With GGA-PBEsol, we obtain for PtAgRuTi (space group Pmmm) an isotropic Poisson ratio (VRH) of 0.301, a polycrystalline P-wave velocity of 5.323 km/s, a polycrystalline shear wave velocity of 2.841 km/s and a θD from elastic constants of 385.3 K. With r²SCAN+SOC, we obtain for InCu2Sc3 (space group P4/mmm) a DOS within ~0.4 eV of EF of 0.732 states/eV per atom. Calculations on Ga3Sc4N7 (space group R3m) (keeping the Sc4In3N7 lattice) with vdW-DF3-opt2 yield a calculated Eg^dir of 1.210 eV. With LDA (VWN), we obtain for TbNaO2 (space group I4_1/amd) (+1% (001) biaxial strain, out-of-plane dimension fixed) a net magnetization of 1.50 μ_B/atom. Calculations on TiSnF6 (space group Fm-3m) with HSE06 hybrid DFT yield a calculated Eg^dir of 4.064 eV. With GGA-PBEsol, we obtain for Ca2Al3 (space group Immm) a formation energy per atom of -0.23 eV per atom. Calculations on CsCl-type LiPd (space group Pm-3m) with HSEsol (remark: without LO-TO splitting) yield a highest phonon wavenumber at q = 0 (without LO–TO splitting) of 379 cm-1. With r2SCAN meta-GGA, we obtain for GaCaSrSbO6 (space group I-4) an average high-frequency dielectric constant of 3.947, a static refractive index n(0) averaged over directions of 1.987 and an optical birefringence (extraordinary minus ordinary) of 0.016. Calculations on GaScCdSe2Te2 (space group C2) with GGA-PBEsol yield a bulk modulus K of 26 GPa. Calculations on KLa2NbO6 (space group C2/m) (-1% biaxial strain in the (001) plane) with HSE06 hybrid DFT yield a calculated Eg^dir of 5.297 eV, a strain energy per atom of 2.005 meV atom⁻¹ and a mean in-plane stress σ∥ (positive = tensile) of -2.069 GPa. With OFR2, we obtain for rock-salt ScN (space group Fm-3m) (-1.5% biaxial strain in the (110) plane) a DOS within ~0.2 eV of EF of 0.017 states/eV per atom, a strain energy per atom of 8.484 meV atom⁻¹ and a mean in-plane stress σ∥ (positive = tensile) of -7.806 GPa. With r2SCAN meta-GGA, we obtain for RhCs2ClBr5 (space group I4mm) an average volume per atom of 33.6 Å^3/atom. With HSE06 hybrid DFT, we obtain for GaMg2AgO4 (space group I-42m) (sheared by +1.12% between the [001] and [100] axes) a calculated Eg^dir of 2.918 eV, a strain energy per atom of 0.296 meV atom⁻¹ and a shear stress σs of 0.666 GPa. With PET-OMat-S (machine-learned potential), we obtain for Ga2AlCo2 (space group P-3m1) (remark: without LO-TO splitting) a highest phonon wavenumber at q = 0 (without LO–TO splitting) of 365 cm-1. In experiments on Ni2LaP2 (I4/mmm), the volume is 15.47 Å³/atom (diffraction). With HSE06 hybrid DFT, we obtain for Ni2LaP2 (space group I4/mmm) an average volume per atom of 15.1 Å^3/atom. With r2SCAN meta-GGA, we obtain for Bi5SbWO12 (space group P1) (+3% biaxial strain in the (010) plane) a unit-cell parameter a of 6.952 Å, a unit cell dimension b of 6.700 Å, a lattice constant c of 7.087 Å, a mass density of 8.335 g/cc, an average nearest-neighbor distance of 2.029 Å and a shortest Bi nearest-neighbour distance of 2.108 Å.